First-principles data

crystal, symmetry, case, lab value, method, remark, result
rhombohedral Mg3HgTe4, R3m, "temperature: 300, bands: hse06, carriers: electrons, doping: 19", -, "AMSET without the carriers' screening of phonons (r2SCAN's bands fitted to HSE06's, with spin-orbit coupling)", -, "Seebeck coefficient calculated with AMSET at 300 K and an electron concentration of 10¹⁹ cm⁻³ -94 μV K⁻¹; peak n-type thermoelectric power factor S²σ at 300 K from AMSET 2.3 μW/(cm K²); peak n-type thermoelectric power factor S²σ at 300 K along the most favorable axis, from AMSET 3.0 μW/(cm K²); AMSET n-type PF_best/PF_worst at 300 K and the optimal doping for the best axis 3.2; zT_max (n-type, 300 K, assumed κ_lat) 0.06"
VPd6Al, P4/mmm, -, -, "r2SCAN, with independent particles", -, film extinction coefficient at 365 nm 3.20; optical constant n of the film at a wavelength of 365 nm 1.93
L10 NiPt, -, -, "Ni0.5Pt0.5 (alloy, Fm-3m): ordered moment 0.28 μB (for Ni, magnetic diffuse neutron scattering), saturation moment per atom 0.22 μB (average moment per atom)", r2SCAN, -, largest site-resolved magnetic moment 0.97 μB; J_s 0.57 T; modulus of the electron spin polarization P(E_F) 61 %; ferromagnetic stabilization energy relative to the lowest competing magnetic order 37 meV per magnetic atom
rhombohedral Sm6WO12, R-3, -, -, r2SCAN, -, atomic volume 14.5 Å³ per atom
orthorhombic Sm2Pd4Ga3, Cmce, -, -, r2SCAN, -, formation energy per atom -0.87 eV atom⁻¹
hexagonal GdRuSn, P-62m, -, -, r2SCAN, -, shear elastic modulus 28 GPa; elastic modulus 76 GPa
hexagonal TmMn6Ge6, P6/mmm, (0001) surface plane, -, r2SCAN, -, γ_surf 1.61 J/m^2
monoclinic NaInCl4 (sodium tetrachloroindate), C2/m, start: r²SCAN, -, GW (G0W0@r2SCAN), -, calculated bandgap 6.02 eV
pseudobrookite Sc2TiO5, -, -, -, r2SCAN, -, shear elastic modulus 70 GPa; elastic modulus 184 GPa
Ta5Ge3, I4/mcm, (211) surface, -, r2SCAN, -, γ_surf 2.09 J/m^2
orthorhombic Sc2Co2Al, Immm, (001) surface plane, -, r2SCAN, -, work function Φ 2.54 eV
Ba3CaNb2O9, P-3m1, -, -, r2SCANh, -, ion-clamped dielectric constant 4.21; lowest zone-center optical phonon frequency 71 cm^-1; highest zone-centre vibrational frequency including the LO shift 835 cm^-1
rhombohedral LiSbO3 (lithium antimonate), R3c, -, -, Boltzmann equation in r2SCAN, -, "fractional contribution of intermode tunnelling to κ_ph at T = 300 K from the phonon Boltzmann equation in r2SCAN 2.00 %; anisotropy factor κ_lat(max)/κ_lat(min) at T = 300 K from the BTE with the r2SCAN meta-GGA 1.44; lowest directional κ_L at 300 K (r2SCAN) 15.62 W/(m K); average phonon linewidth-to-frequency ratio at 300 K from the Boltzmann transport equation with r2SCAN 1.20 %; average κ_L at 300 K (BTE, r2SCAN) 17.90 W/(m K)"
NiCd, P4/mmm, -, -, r2SCAN, -, calculated bandgap 0.00 eV
orthorhombic NbNiP, Pnma, -, -, r2SCAN+rVV10, -, atomic volume 12.8 Å³ per atom
orthorhombic ZnGeAsP, I212121, -, -, HSEsol, -, ion-clamped dielectric constant 10.74; lowest zone-center optical phonon frequency 86 cm^-1; highest zone-centre vibrational frequency including the LO shift 391 cm^-1
tetragonal Th2NiC2, I4/mmm, -, -, r2SCAN+rVV10, -, atomic volume 17.3 Å³ per atom
Ti3GaN, Pm-3m, (100) surface, -, r2SCAN, -, γ_surf 1.66 J/m^2
cubic GaTa4Te4Se4, F-43m, -, -, r2SCAN+rVV10, -, "transparency bandwidth above the lowest plasmon energy 0.00 eV; bandwidth of hyperbolic dispersion 0.00 eV; C* 4; L* value 63.9; a* (CIE 1976 L*a*b*) 4; b* color value (+ yellow, − blue) 0.0"
monoclinic Sm2MnRhO6, P21/c, -, -, r2SCAN, 4f moments left out, largest site-resolved magnetic moment 3.15 μB; J_s 0.00 T; ferromagnetic stabilization energy relative to the lowest competing magnetic order -12 meV per magnetic atom
monoclinic Ga4SnO8, C2/m, -, -, r2SCAN, -, r2SCAN Boltzmann-transport lattice thermal conductivity κ_l along the best-conducting direction at 300 K 20.33 W/(m K); lattice thermal conductivity enhancement on isotopic purification at 300 K (r2SCAN) 1.42 %
monoclinic LaMoO4, C2/c, -, -, r2SCAN+rVV10, -, formation energy per atom -2.92 eV atom⁻¹
monoclinic Rb2GeS3, C2/m, "temperature: 600, bands: hse06, carriers: holes, doping: 19", -, strained cells' stresses (r2SCAN), -, longitudinal modulus M passed to AMSET 25 GPa
rhombohedral Sr3Rh2, R-3, -, -, r2SCAN, -, bulk elastic modulus 29 GPa